First-principles data

tetragonal aluminium nitride (AlN) in P42/mnm, No. 136 by HSE03 => theoretical band gap 5.0 eV; vs experiment: AlN (phase not stated): band gap = 6.2 eV (298 K, second group's measurement, ±0.1 eV, optical absorption)
Ga5PAsSb3 in R3m, on the lattice of Al5PAsSb3 by HSE06 => theoretical band gap 0.0 eV
TaW in Fd-3m by rSCAN => theoretical band gap 0.0 eV
AgCNS in R3m by PBEsol => theoretical band gap 2.1 eV; vs experiment: AgCNS (C2/c): band gap = 3.4 eV (powder, nanostructure, diffuse reflectance)
tetragonal In3NaP2Te2 in P-4m2, No. 115, -3% biaxial strain in the (001) plane by HISS => theoretical band gap 1.4 eV
Nb2Se3Te in P-6m2 by HSE06+D3(BJ) => theoretical band gap 0.0 eV
monoclinic CsIr3Rb2S6 in Cm, No. 8, +2% biaxial strain in the (001) plane, other dimensions held by HSE06 => theoretical band gap 2.3 eV
monoclinic Ag2BiIn4Ni2Sb3 in C2, No. 5 by HSE06 => theoretical band gap 0.0 eV
monoclinic GaN3Sc2 in P2/m, No. 10 by HSE06 => theoretical band gap 1.7 eV
cubic molybdenum (Mo) in Im-3m, No. 229 by LDA (VWN) => theoretical band gap 0.0 eV; vs experiment: band gap = 0 eV (a metal, no gap)
trigonal Hf2Se8SnZr in P3m1, No. 156 by M08-SO => theoretical band gap 2.9 eV
rhombohedral ordered Ga0.6Al0.4As0.2Sb0.8 in R3m, No. 160 by HISS (remark: doubtful) => theoretical band gap 0.5 eV